When AgInSTe (I212121) is calculated with PBE+D3, the cell volume per atom is 28.6 A^3/atom.

We ran DFT-PBEsol on GaSc2BN4 (P3m1) and found that its cell volume per atom is 11.6 A^3/atom.

When Li2HfWO6 (R3) is calculated with DFT-PBE, the cell volume per atom is 10.9 A^3/atom.

When CsPbClBr2 (P4/mmm) (external pressure of 2 GPa) is calculated with DFT-PBE, the cell volume per atom is 38.0 A^3/atom.

We ran DFT-PBEsol on Ga4Al4P3As5 (Pm) and found that its cell volume per atom is 21.8 A^3/atom.

When RuCoSi4 (R-3m) is calculated with DFT-PBE, the cell volume per atom is 14.0 A^3/atom.

We ran DFT (LDA) on Cu2ZnSnSe4 (I-42m) (-0.8% biaxial strain parallel to (001)) and found that its cell volume per atom is 21.9 A^3/atom. In experiments on unstrained Cu2ZnSnSe4 (I-42m), the volume is 22.93 Å³/atom (diffraction).

When In2Bi (P6/mmm) is calculated with DFT (r2SCAN), the cell volume per atom is 29.0 A^3/atom.

When SiGe (R-3m) (-1.5% biaxial strain parallel to (11-20)) is calculated with DFT-PBEsol, the cell volume per atom is 20.8 A^3/atom.

We ran DFT (LDA) on Ga2BP3 (Cc) and found that its cell volume per atom is 16.4 A^3/atom.

When SrZrO3 (P4mm) is calculated with PET-OMat-S (machine-learned potential), the cell volume per atom is 14.6 A^3/atom. When SrZrO3 (Pnma) is measured, the volume is 13.79 Å³/atom (diffraction).

We ran DFT-PBEsol on NbWIr6 (P-6m2) (+2% uniaxial strain along [0001]) and found that its cell volume per atom is 14.6 A^3/atom.